monoclinic HfO2 (hafnia) (C2/m, no. 12)
functional: HSE
calculated smallest valence-to-conduction band gap at the same k-point: 6.519 eV
measured: HfO2 (phase not stated): smallest direct gap = 5.9 eV

monoclinic NbPt2Se4Te2 (C2/m, no. 12)
functional: rVV10
K_0: 39 GPa

BaCF (C2/m)
functional: PET-MAD-S 1.6 (machine-learned potential)
K_0: 48 GPa

rhombohedral ScZn2SbO6 (R3, no. 146)
functional: MACE-MPA-0 (machine-learned potential)
heat of formation: -2.11 eV per atom

hexagonal Co2Ir (P-6m2, no. 187), same cell size and shape as Ru2Ir
functional: GGA-PBEsol
lowest ω_opt(Γ) (< 0 if imaginary): 48.85 1/cm

CsRbGeCl4 (I4mm)
functional: LDA
effective mass of electrons: 0.19 m0

Ba2MgCdAu4Zn2 (C222)
functional: optPBE-vdW
average volume per atom: 25.1 Å3/atom

monoclinic La2ScIn3Te6 (Cm, no. 8)
functional: GGA-PBEsol
shear modulus (VRH average): 14.48 GPa
Young's modulus E in the Hill approximation: 37.62 GPa
highest zone-center phonon frequency of the computed cell: 189.7 1/cm
ΔE_mix vs. R3m ScInTe2 and R3m LaInTe2: 12.92 meV/atom
Poisson's ratio (Voigt–Reuss–Hill average): 0.299
polycrystalline longitudinal sound velocity: 2.922 km s⁻¹

rhombohedral Al2B3P4Sb (R3m, no. 160)
functional: SOGGA
average volume per atom: 16.1 Å3/atom

rhombohedral InGaZnO4 (IGZO) (R3m, no. 160), +0.75% strain applied along the [1-100] axis
functional: LDA
average volume per atom: 11.5 Å3/atom

NiGaSb (R-3m)
functional: HISS+SOC
density of electronic states g(E) within roughly 0.2 eV on either side of the Fermi level: 0.304 states/eV per atom

β1-Cu3Al (Fm-3m), +1% uniaxial strain along [001]
functional: HSE
calculated band gap: 0.00 eV

Al4NP2As (P-4m2)
functional: GGA-PBEsol
remark: without LO-TO splitting
top zone-centre optical mode: 503 1/cm

orthorhombic SrCu2O3 (Pmmn, no. 59), uniaxially strained by -1.5% along [001], zero transverse strain
functional: HSE
calculated band gap: 0.00 eV

wurtzite boron phosphide (P63mc, no. 186), +2% strain applied along the [11-20] axis
functional: r²SCAN
average volume per atom: 11.8 Å3/atom
measured: unstrained BP (F-43m): volume = 11.68 Å³/atom (diffraction)

monoclinic Na2Li2Ca4SbAsP2 (Pm, no. 6)
functional: HSEsol
average volume per atom: 25.9 Å3/atom